Calculated properties

ZnSnPAs in Pmm2 by PET-OMat-S (machine-learned potential) -> isotropic shear modulus μ (Hill approximation) 34.29 GPa, Hill Young's modulus EH 86.06 GPa, ν (Hill average) 0.255, polycrystalline P-wave velocity 4.627 km s⁻¹, isotropic aggregate VS 2.653 km s⁻¹, elastic-constant Debye temperature TD 301.2 K
rock-salt gallium nitride in Fm-3m by vdW-DF2 -> isotropic shear modulus μ (Hill approximation) 108.0 GPa, Hill Young's modulus EH 257.7 GPa, elastic stiffness constant C11 215.4 GPa, elastic stiffness constant C12 102.1 GPa, elastic stiffness constant C44 166.1 GPa, ν (Hill average) 0.193 [measured: GaN (P63mc): shear modulus 123 GPa (isotropic average of measured elastic constants), Young's modulus 294 GPa, Poisson's ratio 0.255 (isotropic average of measured elastic constants)]